Ba₃Ag₂Sn₂ (C2/m, no. 12) by DFT (LDA) → density of states within about 0.2 eV of the Fermi level 0.588 states/eV per atom
PbMgAsO₄F (C2/c, no. 15) by DFT-r2SCAN → formation energy -2.2 eV per atom
BaOsF6 (R-3m) by r²SCAN+rVV10 → largest spin moment on one atom 1.202 μB
SrAuAs (P-6m2, no. 187) by HSE12s → calculated band gap 0.0 eV
VMnRuCo (F-43m), Cu substituting for Mn, 1 in 8 by DFT-r2SCAN → density of states within about 0.4 eV of the Fermi level 0.586 states/eV per atom, spin polarisation near the Fermi level 38.34 %, largest spin moment on one atom 3.570 μB
Nb3Sb2Te5 (I-43m), Sn substituting for Sb, 1 in 8 by r²SCAN+rVV10 → substitution energy 0.7 eV
Ba₆RhPd (C2/m, no. 12) by TM → density of states within about 0.4 eV of the Fermi level 0.815 states/eV per atom
Ga4AlP5 (R3m), neutral Xe interstitial, 40-atom cell by DFT-r2SCAN → largest shift of a host atom 1.563 Å
Sc₄Ga₂O, (100)-oriented slab, about 8 Å thick (on the ordered crystal's own axes), with Al for the outermost Sc by DFT-PBEsol → work function 3.8 eV
In₆Ga₂Bi (C2/m, no. 12), (100) slab, 9.6 Å film by vdW-DF3-opt1 (remark: doubtful) → density of states within about 0.2 eV of the Fermi level 0.417 states/eV per atom
CrBr₂ (P4₂/mnm, no. 136), (001) slab, 3.7 Å film by vdW-DF2 → largest spin moment on one atom 3.660 μB
KInP (P-1) by r²SCAN+D3(BJ) (remark: doubtful) → mean electron effective mass 0.40 electron masses
stannite Cu₂ZnSnS₄ by DFT-PBEsol (remark: doubtful) → calculated widest gap near the Fermi level 0.210 eV
LaYO₂Te (I4mm, no. 107), (100) slab, 4.0 Å film by TASK → electron affinity 0.4 eV
GeTiTe₃, neutral vacancy on the Ti sublattice (VTi) in a sheet, 30-atom cell, from the pure elements by DFT-PBEsol → formation energy 2.6 eV
Al₆P₂As₃Sb (Pmm2, no. 25), neutral vacancy on the Al sublattice (VAl) (site 6 of 6), 24-atom cell by PBEsol+D3(BJ) (remark: doubtful) → net spin moment of the cell 0.006 μB, largest spin moment on one atom 0.001 μB
Hf3Zr2CN4 (C2/m), neutral Hf vacancy (site 1 of 2), 30-atom cell, from the pure elements by DFT-HSE06 (remark: doubtful: it includes the strain energy of another functional's geometry) → formation energy 2.5 eV
Mg₄Au₃As (R-3m, no. 166), (10-10) slab, 4.0 Å film by DFT-r2SCAN (remark: doubtful: it includes the strain energy of another functional's geometry) → surface energy 0.8 J/m²
Zr₆Al₂P (P-62m, no. 189) by r²SCAN+D3(BJ) → density of states within about 0.4 eV of the Fermi level 0.916 states/eV per atom
CaPdO₃ (Cmcm, no. 63) by DFT-HSE06 → lattice constant a 3.070 Å, lattice constant b 9.896 Å, lattice constant c 7.312 Å
delta′-SrSiO₃ (P2₁/c, no. 14), Ge-for-Si substitution (GeSi) (site 1 of 2), 1 in 8 by DFT-r2SCAN → calculated widest gap near the Fermi level 5.109 eV, calculated gap between filled and empty levels 5.109 eV
Mo₂RuTe₄ (P-1, no. 2), (010) slab, 13.9 Å film by DFT (LDA) (remark: doubtful: it includes the strain energy of another functional's geometry) → surface energy 0.4 J/m²
Ca₂PtAu (P2₁/m, no. 11), (010) slab, 8.8 Å film by DFT-PBEsol (remark: doubtful) → density of states within about 0.2 eV of the Fermi level 0.428 states/eV per atom
RbCrCl₃ (C2/c, no. 15) by DFT-PBEsol (remark: not the ground state) → largest spin moment on one atom 3.467 μB
CdHg₆Te₇ (Cm, no. 8), I-for-Te substitution (ITe) (site 2 of 7), 1 in 21 by MACE-MPA-0 (machine-learned potential) → substitution energy -0.1 eV
L12 Ag₃In, Ru-for-Ag substitution (RuAg), 1 in 24 by r²SCAN+D3(BJ) → density of states within about 0.4 eV of the Fermi level 0.346 states/eV per atom
Ca₂PbSnO₆, (010)-oriented slab, about 12 Å thick (on the ordered crystal's own axes) by vdW-DF2 → electron affinity 5.5 eV
Hf2Zr3Sb3 (P63/mcm), Ti substituting for Hf, 1 in 8 by DFT-HSE06 → density of states within about 0.4 eV of the Fermi level 0.680 states/eV per atom
Ga₂AlN₃ (P31m, no. 157) by SCAN+rVV10 → calculated widest gap near the Fermi level 2.989 eV, calculated gap between filled and empty levels 2.989 eV [lab value: Ga2AlN3 (alloy, P63mc): band gap 4.09 eV (film, photoluminescence peak)]
ordered LaGa₀.₅Al₂.₅ (Amm2, no. 38) by DFT-PBEsol (remark: without LO-TO splitting) → highest zone-center phonon frequency 318 cm⁻¹
ordered Hf₀.₈Ti₀.₂Se₂ (P-3m1, no. 164) by r²SCAN+D3(BJ) → calculated widest gap near the Fermi level 0.311 eV, calculated gap between filled and empty levels 0.311 eV
MoRu₂Co (P-6m2, no. 187), (11-20) slab, 5.4 Å film by DFT-r2SCAN → mean distance to the nearest neighbour 2.509 Å, distance between the film's outermost nuclei 3.962 Å, shortest distance between two atoms 2.380 Å